First-principles data

Calculations on B1 silver(I) bromide with RPBE yield a static dielectric constant of 30.6. As measured, AgBr (Fm-3m) has a static permittivity of 12.4 (bromirite).
With DD-r²SCANH with spin-orbit coupling, we obtain for Zn3P2S8 [P-4n2] (on the r2SCAN structure) a theoretical band-gap energy of 3.99 eV. Experiment gives Zn3P2S8 (P-4n2) a band gap of 3.12 eV (optical).
Calculations on VCo3 [P6_3/mmc] with r²SCAN+D3 yield a volume of 10.7 A^3/atom. Experimentally, VCo3 (P6/mmm) has a volume of 11.21 Å³/atom (diffraction).
Calculations on Na2SO3 [P-3] with revPBE+D3 yield an a-axis length of 5.489 Å and a cell length c of 6.029 Å. Experimentally, Na2SO3 (P-3) has a = 5.45, c = 6.14 Å (G3_2).
With LAK, we obtain for Pb4FeSb6S14 [P2_1/c] (remark: it relaxed far from the starting structure) an a-axis length of 4.415 Å, a lattice constant b of 19.776 Å, a cell length c of 15.792 Å and a unit cell parameter beta of 93.38 °.
Calculations on hexagonal close-packed lutetium with AM05 yield a longitudinal sound speed of 3.04 km/s, a transverse sound velocity of 1.84 km/s and a Debye temperature of 199 K. When Lu (P63/mmc) is measured, the longitudinal speed of sound is 2.765 km/s (293 K), the transverse speed of sound is 1.574 km/s (293 K) and the Debye temperature is 183 K (calorimetric).
Calculations on RbBiGeS4 [P2_1/c] with PBEsol yield an a-axis length of 6.560 Å, a lattice constant b of 6.737 Å, a cell length c of 17.858 Å and a unit cell parameter beta of 107.80 °.
With r2SCAN, we obtain for wurtzite cadmium(II) sulfide an E_f of -0.81 eV per atom. Experimentally, it has a formation enthalpy of -34.5 kcal/mol (α, wurtzite, 298 K).
Calculations on zinc chromite (ZnCr2O4) [Fd-3m] with revPBE (remark: the highest of several) yield an ωLO(q → 0) of 632 cm^-1.
Calculations on Al2W3O12 [Pbcn] with r²SCAN+D3 (remark: D3 may have made this false) yield a volume of 15.2 A^3/atom.
Calculations on manganese(II) orthosilicate (Mn2SiO4) [Pnma] with PBE0 yield a rigidity modulus μ of the isotropic aggregate of 51.7 GPa, an isotropic modulus of elasticity E of 137 GPa, a ν (polycrystalline) of 0.320, an elastic stiffness c11 of 164 GPa, an elastic stiffness c12 of 90.3 GPa and an elastic stiffness c13 of 83.2 GPa. As measured, it has a shear modulus of 54.6 GPa (olivine, single crystal, 298 K, Hill average of single-crystal constants, resonance) and a Poisson's ratio of 0.32 (single crystal, 295 K, Brillouin spectroscopy).
With LDA, we obtain for cryolite (trisodium hexafluoroaluminate) an a-axis length of 5.261 Å, a lattice constant b of 5.497 Å, a cell length c of 9.180 Å and a unit cell parameter beta of 124.50 °. Measurements on Na3AlF6 (P21/c) find a = 5.414 Å (monoclinic alpha phase, 295 K, P21/n setting, diffraction, on the paper's own axes).